Calculated properties

With PET-OMat-S (machine-learned potential), we obtain for RuNiSi$_4$ [R$\bar{3}$m, #166] (at 10 GPa) a volume per atom of 13.5 Å³ per atom. With PBEsol, we obtain for Ga$_3$Al$_2$N$_5$ [R3m, #160] a volume per atom of 11.0 Å³ per atom. With vdW-DF-C09, we obtain for a nanosheet of PbBi$_2$Te$_4$ an ionization potential of 5.44 eV. With PBEsol, we obtain for InAlN$_2$ [P3m1, #156] a heat of formation of -0.62 eV/atom. Calculations on GeBi3SbS7 [P3m1] (-2% biaxial strain in the (0001) plane) with rev-vdW-DF2 yield a volume per atom of 24.2 Å³ per atom. With revTPSS, we obtain for YScLa$_2$O$_6$ [P2$_1$/c, #14] (remark: doubtful: it includes the strain energy of another functional's geometry) a heat of formation of -3.53 eV/atom. Calculations on MnFeSi [P6$_3$/mmc, #194] (constrained to the MnFeGe lattice) with PBEsol yield an electronic density of states near the Fermi level (within about 0.2 eV) of 0.743 states/eV per atom, a spin polarization near the Fermi level of -8.74 % and a largest single-site spin moment (m$_{max}$) of 2.181 μ_B. Calculations on TiSi (titanium monosilicide) [Cmmm, #65] (at 5 GPa) with r2SCAN yield a volume per atom of 13.9 Å³ per atom. With rSCAN, we obtain for RbO [Fm$\bar{3}$m, #225] a theoretical bandgap of 0.00 eV. With PBEsol+D3(BJ), we obtain for antifluorite Li2Te [Fm-3m] (+0.75% uniaxial strain along [001]) a minimum optical phonon frequency ω$_{min}$ at the Γ point (imaginary modes negative) of 287.3 cm-1. Calculations on CdZnSSe [P3m1, #156] with r2SCAN yield a volume per atom of 24.0 Å³ per atom. Calculations on Fe3Co2Ni [Cmmm] (+0.75% biaxial strain in the (010) plane) with PBE yield a net magnetization of 2.06 Bohr magnetons per atom. With LDA, we obtain for In$_2$O$_3$ (indium sesquioxide) [Pnma, #62] a theoretical E$_g$^dir of 0.335 eV. In the lab, In2O3 (Ia-3) shows a band gap of 2.6 eV. With HSEsol, we obtain for h-scandium mononitride [P6$_3$/mmc, #194] a theoretical bandgap of 1.36 eV. Measurements on ScN (rock salt, Fm-3m) find a band gap of 1.2 eV (ARPES). With PET-OMat-S (machine-learned potential), we obtain for CaHgGeSe$_3$ [P$\bar{6}$, #174] a heat of formation of -0.59 eV/atom. Calculations on SrHf$_2$W$_2$S$_6$ [P4/mmm, #123] with PBEsol yield a volume per atom of 19.3 Å³ per atom. Calculations on Ge$_{11}$Si [Cm, #8] with PBE (remark: doubtful: it includes the strain energy of another functional's geometry) yield a heat of formation of 0.03 eV/atom. Calculations on SnGe$_7$ [P$\bar{4}$3m, #215] (constrained to the SnSi$_7$ lattice) with r2SCAN yield a bulk modulus of 108 GPa. Calculations on CuSO$_4$ (copper sulphate) [F$\bar{4}$3m, #216] with r2SCAN yield an electronic density of states near the Fermi level (within about 0.2 eV) of 0.869 states/eV per atom, a spin polarization near the Fermi level of -99.99 % and a largest single-site spin moment (m$_{max}$) of 0.655 μ_B. In experiments on CuSO4 (Pnma), the ordered moment is 1 μB (for Cu, roughly, by neutron diffraction). With PET-OMat-S (machine-learned potential), we obtain for Nb$_3$AlC$_2$ [P6$_3$/mmc, #194] a heat of formation of -0.55 eV/atom. With r2SCAN, we obtain for ScZn$_2$Se$_3$F [P$\bar{6}$m2, #187] (at 4 GPa) a volume per atom of 16.9 Å³ per atom. With PBE, we obtain for Ba$_2$BiNbO$_6$ [P4/mmm, #123] a density of 6.890 g/cm^3, a ⟨d$_{NN}$⟩ of 2.269 Å, an a of 4.329 Å, a c-axis lattice parameter of 8.651 Å and an average distance from the Ba site to its 12 nearest neighbors of 3.062 Å. With r2SCAN, we obtain for TiTaNb2Ru4 [Amm2] an electronic density of states near the Fermi level (within about 0.2 eV) of 0.891 states/eV per atom. Calculations on ZrSnS$_4$ [I$\bar{4}$, #82] with MACE-MPA-0 (machine-learned potential) (remark: doubtful: it relaxed to a cell whose proportions differ from the given one's by over 8%) yield a c$_{44}$ of 2.22 GPa. Calculations on PbMgSeTe [P3m1, #156] with PET-OMAD-S (machine-learned potential) yield a heat of formation of -0.59 eV/atom. Calculations on Pb2TaSnO6 [P4/mmm] with MACE-MPA-0 (machine-learned potential) yield a bulk modulus of 109 GPa. With MEAM (force field), we obtain for TiN (titanium mononitride) (+0.75% equibiaxial strain in (110)) a volume per atom of 9.6 Å³ per atom. Experimentally, unstrained TiN (Fm-3m) has a volume of 9.49 Å³/atom (diffraction). With PBEsol, we obtain for Na$_2$BaNCl [P4/mmm, #123] a theoretical bandgap of 0.00 eV. With PBE, we obtain for Sc3GaO6 [R-3] a theoretical bandgap of 4.12 eV. With SevenNet-0 (machine-learned potential), we obtain for Hf$_2$SiN$_4$ [Cc, #9] a heat of formation of -1.40 eV/atom. With PBE, we obtain for PtNi7Si8 [Cm] (+1.5% uniaxial strain along [010]) (remark: doubtful) an E(ε) − E(0) of 1.116 meV per atom. Calculations on orthorhombic magnesium germanium nitride [Pna2$_1$, #33] (-1% equibiaxial strain in (001)) with HSE06@PBE yield a theoretical E$_g$^dir of 4.448 eV. When MgGeN2 (Pna21) is measured, the band gap is 4.28 eV (film, optical transmittance).